Within r2SCAN+D3(BJ), γ′-gallium(II) selenide ((0001) in-plane biaxial strain of -1.5%) is found to have a strain energy E$_{s}$ of 4.528 meV atom⁻¹ and a mean in-plane stress σ$_{∥}$ (positive = tensile) of -1.956 GPa. Within DFT (r2SCAN), Cu1 In1 O6 Si2 (R32) is found to have a density of states within about 0.2 eV of the Fermi energy of 0.369 states/eV per atom. Within DFT-PBEsol, the nickel zirconium fluoride NiZrF$_{6}$ (Fm$\bar{3}$m) ((001) in-plane biaxial strain of -1.5%) is found to have a magnetic moment per atom of 0.2 μB/atom. Mg6HfO8 (Fm-3m) was studied in DFT-PBEsol (remark: without LO-TO splitting), where its maximum zone-center phonon frequency (no LO-TO splitting) equals 675 cm^-1. Au1 K3 S1 Se1 (R3c) was studied in PET-OMAD-S (machine-learned potential), where its ΔE$_{f}$ equals -1.0 eV atom⁻¹. In the lab, LiO (P63/mmc) at ambient pressure shows an optical gap of 3.0 eV (powder, 295 K, UV/Vis diffuse reflectance). Within LAK, lithium peroxide (P$\bar{6}$2m) (at 3 gigapascals) is found to have a theoretical minimum vertical band gap of 3.625 eV. the cesium cadmium phosphide CsCdP (P6$_{3}$/mmc) was studied in DFT-PBEsol, where its lowest optical-branch frequency at the BZ center (negative for an imaginary mode) equals 41.60 cm^-1, its mean phonon thermal conductivity κ$_{ph}$ at a temperature of 300 K equals 1.632 W/m·K, its κ$_{L}$ (⊥ c, 300 K) equals 2.046 W/m·K, its c-axis phonon thermal conductivity κ$_{ph}$ at T = 300 K equals 0.802 W/m·K and its direction-averaged lattice contribution to the thermal conductivity at 300 K with every element isotopically pure equals 1.648 W/m·K. Within rVV10, ZrMoS3Te (P3m1) (at 4 GPa) is found to have a density of states within about 0.2 eV of the Fermi energy of 0.470 states/eV per atom, a near-E$_{F}$ spin polarization of 43.68 % and a largest atomic spin magnetic moment of 0.281 μ_B.